At the HSE06 level, trigonal AlBP<sub>2</sub> (P3m1) (+3% [1-100] uniaxial strain) shows a computed E<sub>g</sub>^dir of 1.737 eV.
According to HSE06@PBE, rhombohedral B<sub>2</sub>PSb (R3m) (+1% (0001) biaxial strain) has a computed E<sub>g</sub>^dir of 2.137 eV.
At the PBEsol level, rhombohedral AlBN<sub>2</sub> (R3m) (+1% [0001] uniaxial strain) shows a computed E<sub>g</sub>^dir of 3.767 eV.
According to GLLB-SC, rhombohedral NaNCO (R3m) (under 2 GPa pressure) has a computed E<sub>g</sub>^dir of 8.327 eV.
At the r2SCAN level, TlInS2-III (P63/mmc) shows a computed E<sub>g</sub>^dir of 1.629 eV. Experiment gives TlInS2 (layered, C2/c) a smallest direct gap of 2.58 eV (10 K, absorption and reflection spectroscopy).
According to GW (G0W0@PBE), trigonal ordered Ge<sub>0.25</sub>Si<sub>0.75</sub> (P3m1) (uniaxial ε_[0001] = -1.5%, ε<sub>⊥</sub> = 0) has a computed E<sub>g</sub>^dir of 1.113 eV.
According to GLLB-SC, BaSe (Fm-3m) (on the lattice of BaS) has a computed E<sub>g</sub>^dir of 3.785 eV. Experimentally, unstrained BaSe (NaCl type, Fm-3m) has a smallest direct gap of 3.66 eV (single crystal, 2 K, direct gap at X point).
At the RPBE+D3 level, cubic CsAu (cesium auride) (Pm-3m) (-1.2% (110) biaxial strain) shows a computed E<sub>g</sub>^dir of 2.030 eV.